Calculated properties

DFT-PBEsol gives the (100) facet of ordered In0.25Al0.75As (I4/mmm, No. 139) (film thickness 8.1 Å) a surface energy of 0.54 J/m2. DFT-PBE predicts that the (110) surface of GeSiO4 (C2221) (10.2 Å film) has a mean distance to the nearest neighbour of 1.668 Å, a distance between the film's outermost nuclei of 6.893 Å and a shortest distance between two atoms of 1.631 Å. PBEsol+D3(BJ) gives a two-dimensional crystal of BeCl2 (beryllium dichloride) (P-3m1, No. 164) (4-layer slab) an electron affinity of 1.76 eV. DFT-PBE predicts that PdSeS (Pca2_1, No. 29) (remark: doubtful: it includes the strain energy of another functional's geometry) has a formation energy of -0.24 eV/atom. vdW-DF-cx predicts that a two-dimensional crystal of ordered GeTe0.5Se0.5 (remark: doubtful: it includes the strain energy of another functional's geometry) has a formation energy of 0.00 eV/atom. HSE06@PBE gives NaBiO2 (I4_1/amd, No. 141) a calculated band gap of 1.62 eV. rev-vdW-DF2 gives a two-dimensional crystal of GeBi2Se2Te2 (R3m, No. 160) (layer count 1) an electron affinity of 5.17 eV. DFT-PBEsol gives the (110) facet of AlCu (P4/mmm, No. 123) (film thickness 6.0 Å) a work function of 4.59 eV. DFT-PBEsol predicts that α-quartz germanium oxide has a volume of 13.6 Å³/atom. As measured, it has a volume of 13.54 Å³/atom (298 K, diffraction). DFT-r2SCAN gives ordered HfSSe0.5Te0.5 (Pm, No. 6) (remark: doubtful: it includes the strain energy of another functional's geometry) a formation energy of -1.54 eV/atom. MACE-MPA-0 (machine-learned potential) predicts that LuScSi2O7 (C2) has a volume of 12.3 Å³/atom. DFT-PBE gives the (110) facet of L21 MnCo2Ge (film thickness 6.0 Å) a work function of 4.63 eV. DFT-PBEsol gives neutral F_i in ordered Rb0.5K0.5AlF4 (Cmmm, No. 65) (24-atom simulation cell) a largest shift of a host atom of 1.307 Å. rSCAN gives neutral V_N (site 3 of 4) in ordered In0.25Al0.75N (Pm, No. 6) (supercell size: 32 atoms, reference: pure elements) (remark: doubtful: it includes the strain energy of another functional's geometry) a formation energy of 4.90 eV. DFT-PBE predicts that a slab model of the (110) surface of CoFe (around 8 angstroms thick, outermost iron swapped out for aluminum) has a density of states within about 0.2 eV of the Fermi level of 0.552 states/eV per atom, a spin polarisation near the Fermi level of -15.85 % and a largest spin moment on one atom of 2.713 μB. HSE06@PBE gives the (010) facet of GaAl2P2As (Imm2, No. 44) (film thickness 9.8 Å) an ionization potential of 5.84 eV. DFT-PBEsol predicts that a neutral Ge interstitial in GeSi3 (Pmma) (32-atom cell, Si-rich) (remark: doubtful: a label or description may not fit the structure that was computed) has a formation energy of 3.15 eV. DFT-PBEsol predicts that the (110) facet of TiVMnFe (P4mm, No. 99) (film thickness 4.1 Å) (remark: doubtful) has a density of states within about 0.2 eV of the Fermi level of 1.340 states/eV per atom. rev-vdW-DF2 gives ordered Hf0.5Zr0.5S2 (P-3m1, No. 164) a calculated widest gap near the Fermi level of 0.778 eV and a calculated gap between filled and empty levels of 0.778 eV. DFT-PBE gives MgCd3S4 (P-43m) a lattice constant a of 5.870 Å. DFT-r2SCAN predicts that the (11-20) surface of GaAlBAs3 (P3m1) (5.8 Å film) has a mean distance to the nearest neighbour of 2.205 Å, a distance between the film's outermost nuclei of 4.591 Å and a shortest distance between two atoms of 1.802 Å. DFT-PBE predicts that the (111) facet of Au (gold) (film thickness 9.5 Å) has a density of states within about 0.2 eV of the Fermi level of 0.305 states/eV per atom. PBE+D3(BJ) gives a sheet of BaSnF4 (P4/nmm) (2 layers) a cleavage energy of 0.27 J/m2. DFT-PBEsol predicts that the (11-20) facet of ordered Mg0.5Zn0.5O (R-3m, No. 166) (film thickness 4.5 Å) has an electron affinity of 4.44 eV.